First-principles data

SnInCa [P63/mmc], at 1.5 GPa by r²SCAN-L => mean density of states in a window of roughly ±0.2 eV centred on E_F 0.330 states/eV per atom
MnCaO3 [Cmcm] by PBEsol+DMFT => max. long-lived d moment (PM state) 2.864 μ_B, maximum equal-time d-shell moment 3.071 μ_B
PdPtHf4 [P4/mmm] by DFT-PBEsol => mean density of states in a window of roughly ±0.2 eV centred on E_F 0.527 states/eV per atom
CoCuAl4O8 [F-43m] by r²SCAN+rVV10 => mean density of states in a window of roughly ±0.4 eV centred on E_F 0.401 states/eV per atom, degree of spin polarisation around E_F -97.82 %, largest local magnetic moment (spin contribution) 2.635 μ_B
Al2GaInSb4 [P222], shear strain of +2.25% between the [010] and [100] directions by DFT-r2SCAN => mean NN distance 2.831 Å, distance from aluminum to the closest atom in its first coordination shell 2.772 Å, largest Al–ligand distance in the first coordination shell 3.186 Å
FeV10 [C2/m] by BLYP => calculated energy band gap 0.00 eV
Ba5Sb2OTe [P4/mmm] by DFT (LDA) (remark: doubtful: it includes the strain energy of another functional's geometry) => ΔH_f -1.60 eV per atom
RhV7 [I4/mmm], ε_biax = -3% in the (001) plane by LAK => calculated energy band gap 0.00 eV
Sc3Ag3VTe8 [R-3m] by DFT-PBEsol => ΔH_f -0.58 eV per atom
face-centered cubic Mo by HSE03 (remark: doubtful: it includes the strain energy of another functional's geometry) => E − E_bcc 549.5 meV atom⁻¹
In3Au4Sb [Pmmm] by DFT-PBEsol (remark: doubtful: it relaxed to a cell whose proportions differ from the given one's by over 8%) => atomic volume 22.2 Å³/atom
Al2Au2Li2Sr [R-3m], using the SrMg2Au2Al2 cell parameters by rev-vdW-DF2 => mean density of states in a window of roughly ±0.2 eV centred on E_F 0.524 states/eV per atom
Sn3Sc4Ge [Pmm2], -3% strain along [001], no Poisson relaxation by DFT-r2SCAN => mean density of states in a window of roughly ±0.2 eV centred on E_F 0.543 states/eV per atom, E_strained − E_unstrained 12.51 meV atom⁻¹, uniaxial tensile stress (negative in compression) -5.917 GPa
Ga2MnBa2O6 [R-3m] by DFT-PBEsol => atomic volume 14.3 Å³/atom
Cd2SeTe [P-4m2] by CHGNet 0.3.0+D3(BJ) (machine-learned potential) (remark: without LO-TO splitting) => highest-frequency Γ mode without LO–TO splitting 131 cm^-1
MnCa2Cl6 [R-3] by PBEsol+U+SOC => magnetic moment per atom 0.56 μ_B/atom
Sn3Br2I4 [P-3m1] by DFT-HSE06 => calculated energy band gap 2.22 eV
γ-nitrogen (N) by vdW-DF-cx => atomic volume 21.2 Å³/atom
YClAt2 [R3m], using the LaClAt2 cell parameters by HSE06+D3 => calculated minimum direct energy gap 2.634 eV, harmonic mean of the directional hole effective masses 0.590 m_e
AuCu2Hg [I-4m2] by DFT-r2SCAN => crystal density 14.16 g cm⁻³, mean NN distance 2.725 Å, unit-cell parameter a 3.853 Å, lattice constant c 8.286 Å, mean distance d_avg of the 12 nearest atoms from the Hg site 2.794 Å
TaTiLuO6 [P-31c] by HSE06+BSE (remark: doubtful) => ground-state direct-exciton binding energy 0.721 eV, lowest dipole-allowed exciton energy 4.393 eV, RI at 589 nm (incl. excitons) 2.305
Mn2CuCd [F-43m] by PET-OMat-S (machine-learned potential) => atomic volume 15.3 Å³/atom
chlorothiazide (C7H6ClN3O4S2) [P1], ε_biax = +1% in the (001) plane by r²SCAN+D3(BJ)-ATM => E_strained − E_unstrained 0.167 meV atom⁻¹, direction-averaged in-plane stress σ_ip (positive for tension) 0.215 GPa
KB3S5 [P1] by PET-OMat-S (machine-learned potential) => lowest Γ-point phonon frequency excluding acoustic modes (imaginary reported as negative) 63.08 cm^-1
AlNi2Mn [P4/mmm] by DFT-PBEsol => magnetic moment per atom 1.05 μ_B/atom
AgPd2Ca2 [C2/c] by DFT-r2SCAN => lowest Γ-point phonon frequency excluding acoustic modes (imaginary reported as negative) 61.02 cm^-1
Ag3InSnBi [R3] by DFT-PBEsol (remark: doubtful) => mean density of states in a window of roughly ±0.2 eV centred on E_F 0.305 states/eV per atom
PbSnCu4S4Se2 [Cm] by BEEF-vdW => mean density of states in a window of roughly ±0.4 eV centred on E_F 0.398 states/eV per atom
PuSb [Fm-3m] by PBEsol+SOC => magnetic moment per atom 2.33 μ_B/atom; vs expt.: saturation moment per atom = 0.34 μB (single crystal, 5 K, SQUID magnetization)
Sn2Ga3PdMg3 [P-62m] by DFT-r2SCAN => ΔH_f -0.24 eV per atom
Sr2BaO3 [C2/c] by DFT-r2SCAN => ΔH_f -2.88 eV per atom
NbAlSr2O6 [Fm-3m] by RPA@r²SCAN => ΔH_f -3.29 eV per atom